Computed values

| Formula | Symmetry | observed | Method | Heat of formation [eV/atom] |
|---|---|---|---|---|
| tetragonal NiPt5Bi | P4/mmm | - | r2SCAN meta-GGA | -0.07 |
| MnP-type PtGe | Pnma | formation enthalpy -90.79 kJ/mol (direct synthesis calorimetry) | PBE0 | -0.59 |
| Ir3Ge7-type Mo3Sb7 | - | - | OFR2 | -0.03 |
| cubic CuV2S4 | Fd-3m | - | r2SCAN0 | -1.24 |
| monoclinic Ca2La2N3 | C2/m | - | r2SCAN meta-GGA | -1.24 |
| monoclinic Ca6Al2O | C2/m | - | r2SCAN meta-GGA | -0.81 |
| tetragonal SrNiN | P4/mmm | - | r2SCAN meta-GGA | -0.65 |
| rock-salt YSb | Fm-3m | formation enthalpy -249.3 kJ/mol, or -1.292 eV/atom (powder, high-temperature direct synthesis calorimetry) | revTPSS | -1.27 |
| rhombohedral RbTeF6 | R-3m | - | r2SCAN meta-GGA | -2.39 |
| tetragonal Li2MgPaS4 | I-4m2 | - | r2SCAN meta-GGA | -1.69 |
| trigonal Pu2(CN2)N2 | P-3m1 | - | r2SCAN meta-GGA | -1.09 |
| Ba2PtAl2 | R-3m | - | r2SCAN meta-GGA | -0.66 |